Q: What does DFT-r2SCAN give for Na2BrCl3 [#166]?
A: The average volume per atom is 26.5 Å³/atom.

Task: estimate the PBEsol+DMFT at 600 K, paramagnetic result for Ba2CrRuO6 [#225] (double counting: following, kelvin: 600).
Answer: DMFT bandgap E_g in the PM phase 1.3 eV, maximum persistent local magnetic moment along one axis in the paramagnetic state (DMFT) 2.9 μ_B and maximum root-mean-square z component of the instantaneous local moment in DMFT 3.04 μ_B

Task: estimate the DFT-r2SCAN result for Ni3MoTe4 [#215].
Answer: calculated VBM–CBM gap 0.00 eV

Q: What does r²SCAN+rVV10 give for Tl3OBr [#194]?
A: The mass density is 8.88 g/cm3, the decomposition energy (negative if stable) is 9 meV atom⁻¹ and the crystal binding energy relative to isolated atoms is 3.06 eV atom⁻¹.

Q: What does r²SCAN with independent particles and G0W0's gap, at long wavelengths give for In2Se3 [#9] (gap: G0W0, wavelength: 589, thickness: 500)?
A: The independent-particle refractive index in the long-wavelength limit is 2.53 and the static birefringence Δn (IPA) is 0.020.

Q: What does DFT-r2SCAN give for Sr2Ni3Te2O12 [#5] (remark: the magnetic order is undecided)?
A: The net magnetic moment μ is 0.19 μB per atom.

Q: What does DFT-r2SCAN give for NaMnGe [#129]?
A: The largest atom-resolved magnetic moment is 3.91 μ_B, the J_s is 0.70 T, the magnitude of the spin polarisation of the Fermi-level density of states is 14 % and the energy by which FM order is favored over the best competing order is 14 meV per magnetic atom.

Q: What does DFT-r2SCAN give for MoP2O7 [#5]?
A: The heat of formation is -2.22 eV atom⁻¹.

Task: estimate the PBE+U result for MnV2O5 [P-1].
Answer: average volume per atom 12.7 Å³/atom

Q: What does HSE06+D3 give for Fe(OH)Cl2·H2O [#1]?
A: The largest atom-resolved magnetic moment is 3.89 μ_B, the J_s is 0.00 T and the energy by which FM order is favored over the best competing order is -79 meV per magnetic atom.

Task: estimate the DFT-r2SCAN result for Hf9VIr3Si [#194] (remark: the magnetic order is undecided).
Answer: net magnetic moment μ 0.11 μB per atom

Task: estimate the DFT-r2SCAN result for Cu3Mg2V2O10 [#164].
Answer: mass density 2.81 g/cm3, decomposition energy (negative if stable) 37 meV atom⁻¹ and crystal binding energy relative to isolated atoms 5.14 eV atom⁻¹

Task: estimate the DFT-PBE result for LiFeCoGe [#216].
Answer: largest atom-resolved magnetic moment 2.80 μ_B, J_s 0.97 T, magnitude of the spin polarisation of the Fermi-level density of states 2 % and energy by which FM order is favored over the best competing order 96 meV per magnetic atom

Task: estimate the HSE06 with spin-orbit coupling result for Ta2I7Br [#8].
Answer: calculated VBM–CBM gap 0.88 eV

Q: What does DFT-r2SCAN give for LiScTiO4 [#46]?
A: The average volume per atom is 11.3 Å³/atom.

Q: What does DFT-r2SCAN give for NaRh2Sb2 [#139]?
A: The mass density is 7.03 g/cm3, the crystal binding energy relative to isolated atoms is 3.87 eV atom⁻¹ and the electronic DOS g(E_F) is 0.35 per eV per atom.

Task: estimate the r²SCAN+rVV10 result for Cs4IrSbCl12 [#123] (remark: the magnetic order is undecided).
Answer: net magnetic moment μ 0.02 μB per atom

Q: What does r²SCAN+rVV10 give for BaLuCuSe3 [Cmcm]?
A: The net magnetic moment μ is 0.00 μB per atom.

Q: What does DFT-r2SCAN give for Th4Pa3Ru3 [#186]?
A: The mass density is 12.51 g/cm3, the decomposition energy (negative if stable) is 27 meV atom⁻¹, the crystal binding energy relative to isolated atoms is 6.55 eV atom⁻¹ and the electronic DOS g(E_F) is 1.16 per eV per atom.

Task: estimate the rev-vdW-DF2 result for Cl2O [#141].
Answer: net magnetic moment μ 0.00 μB per atom

Task: estimate the RPBE against the same mixture result for BaCuBi [#194] (compare: mixture).
Answer: RPBE reaction energy for formation from the competing phases 20 meV atom⁻¹

Q: What does HSEsol give for K2NaAlP2 [Ibam]?
A: The calculated E_g (direct) is 2.67 eV, the mass density is 2.14 g/cm3 and the decomposition energy (negative if stable) is -59 meV atom⁻¹.
In experiments on K2NaAlP2 (phase not stated), the density is 2.1 g/cm³ (orthorhombic, X-ray density).

Task: estimate the DFT-r2SCAN result for Ba2SbTe [P21/c].
Answer: net magnetic moment μ 0.00 μB per atom

Q: What does DFT-r2SCAN give for TiRuBe [Pnma] (no spin)?
A: The heat of formation is -0.37 eV atom⁻¹.

Task: estimate the DFT-r2SCAN result for Hf9Os3IrSi [P63/mmc].
Answer: net magnetic moment μ 0.00 μB per atom

Q: What does r²SCAN+D4 give for TeO2 [#19]?
A: The net magnetic moment μ is 0.00 μB per atom.

Q: What does DFT-PBE give for HoNb2Ru4Ge2 [P4/mmm]?
A: The rigidity modulus is 63 GPa and the Young modulus is 168 GPa.

Q: What does r²SCAN+rVV10 give for RbScInSe3 [C2/m]?
A: The average volume per atom is 33.7 Å³/atom.

Task: estimate the DFT-r2SCAN result for KLiOs2O6 [#194].
Answer: heat of formation -1.47 eV atom⁻¹

Task: estimate the DFT-r2SCAN result for CeRh4B4 [#137].
Answer: mass density 9.30 g/cm3, decomposition energy (negative if stable) 48 meV atom⁻¹, crystal binding energy relative to isolated atoms 6.21 eV atom⁻¹ and electronic DOS g(E_F) 0.51 per eV per atom

Task: estimate the DFT-PBE result for CsCuO2 [I41/amd].
Answer: heat of formation -0.99 eV atom⁻¹

Task: estimate the DFT-r2SCAN result for CeCo4B4 [#137].
Answer: average volume per atom 9.9 Å³/atom
As measured, it has a volume of 10.04 Å³/atom (diffraction).